Calculated properties

| Compound | Symmetry | System | experimental value | Functional | Remark | Result |
|---|---|---|---|---|---|---|
| tetragonal In3P2Sb | I-4m2, #119 | - | - | PBEsol | - | bulk modulus K 57 GPa |
| rhombohedral RhKSe2 | R3m, #160 | (0001) plane strained biaxially by -1.5% | - | PET-OMAD-S (machine-learned potential) | - | energy relative to the unstrained structure 4.014 meV/atom; mean biaxial stress (tension positive) -1.899 GPa |
| rhombohedral Be3Ba3As2PH3 | R3, #146 | - | - | PBEsol | - | orientationally averaged effective hole mass (harmonic average) 4.714 m₀; Voigt–Reuss–Hill shear modulus 46.04 GPa; aggregate Young's modulus Y (VRH) 110.1 GPa; frequency of the highest optical mode at Γ in the computed cell 1477 cm^-1; excess enthalpy over a mechanical mixture of P3m1 BaBePH and P3m1 BaBeAsH -0.087 meV/atom; Voigt-Reuss-Hill Poisson ratio ν_VRH 0.196 |
| ScLaSi2 | Amm2 | - | - | r2SCAN | - | formation energy per atom -0.72 eV/atom |
| orthorhombic Al4NAs3 | Amm2, #38 | (010) plane strained biaxially by +3% | - | HSEsol | - | energy relative to the unstrained structure 17.82 meV/atom; mean biaxial stress (tension positive) 4.898 GPa |
| CuAlSnSe4 | I-4 | -1% biaxial strain in the (001) plane | unstrained CuAlSnSe4 (tetragonal): band gap 1.9 eV | HLE17 | - | theoretical Eg 1.15 eV |
| orthorhombic Ir5Ta3 | Amm2, #38 | - | - | r2SCAN | - | a-axis lattice constant 4.536 Å; b-axis lattice constant 5.607 Å; lattice parameter c 9.676 Å; ρ_calc 20.30 g/cm^3; mean NN distance 2.715 Å; shortest Ir–neighbor distance in the first coordination shell 2.702 Å |
| trigonal GaMnInF6 | P312, #149 | (0001) plane strained biaxially by +3% | - | PBEsol | without LO-TO splitting | ω_max(Γ) 476 cm^-1 |
| orthorhombic IrRuY | Imma, #74 | (001) plane strained biaxially by +1.5% | - | r²SCAN+SOC | - | density of states within about 0.2 eV of the Fermi energy 0.945 states/eV per atom; energy relative to the unstrained structure 5.153 meV/atom; mean biaxial stress (tension positive) 3.087 GPa |
| tetragonal VTiSi | P4/nmm, #129 | under uniaxial strain of -2% in the [100] direction | - | PBEsol | - | theoretical Eg 0.00 eV |
| monoclinic ZnPS3 | C2/m, #12 | - | highest zone-centre phonon 577.5 cm⁻¹ (293 K, Raman) | rVV10 | without LO-TO splitting | ω_max(Γ) 525 cm^-1 |
| rhombohedral Hg3Mg2STe4 | R3m, #160 | - | - | HSEsol | - | theoretical minimum direct energy gap 0.234 eV |